DFT results

## beta-tin monosulfide
rev-vdW-DF2 results
computed energy gap: 0.31 eV
expt.: SnS (alpha-SnS, orthorhombic Pnma): band gap = 1.05 eV

## trigonal tellurium, +2.4% biaxial strain in the (0001) plane, other dimensions held
PBE+D3 results
lowest zone-center optical phonon frequency (negative if imaginary): 79.52 cm-1

## NiPdAl$_{2}$ [P2$_{1}$/m]
DFT (PBE) results
D$_{calc}$: 6.671 g cm⁻³
mean distance to the closest neighbouring atom: 2.467 angstrom
a: 5.187 angstrom
b-axis length: 3.992 angstrom
lattice parameter c: 5.525 angstrom
conventional unit cell angle β: 107.6 deg

## ReMoO$_{6}$ [P4mm]
DFT (PBE) results
remark: doubtful: it includes the strain energy of another functional's geometry
energy relative to the P4212 ordering: -8.062 meV per atom

## PdCo2Ni [P21/m], +1% biaxial strain in the (100) plane
EAM (force field) results
atomic volume: 12.3 Å³/atom

## Li$_{2}$TaNbO$_{6}$ [R3], -2.25% biaxial strain in the (11-20) plane
DFT (PBEsol) results
atomic volume: 10.2 Å³/atom

## Nb2Mo2S5Se3, sheet
revPBE results
electronic density of states near the Fermi level (within about 0.2 eV): 0.522 states/eV per atom

## ordered Mg$_{0.75}$Zn$_{0.25}$S [C2/m], -2.4% biaxial strain in the (010) plane
DFT (PBEsol) results
computed E$_{g}$^dir: 1.806 eV